DFT (r2SCAN) gives Sr3EuRhO6 in R-3c an atomic volume of 14 Å³/atom.
r2SCAN+rVV10 predicts that Ag2RbSbS4 in P3221, trigonal has an atomic volume of 26 Å³/atom. In experiments on it, the volume is 26.49 Å³/atom (diffraction).
r2SCAN+rVV10 gives SnSc4S2 in Cmcm, orthorhombic an atomic volume of 20 Å³/atom.
DFT (r2SCAN) gives BiRhCa in Pnma, orthorhombic (spin polarisation off) an atomic volume of 23 Å³/atom.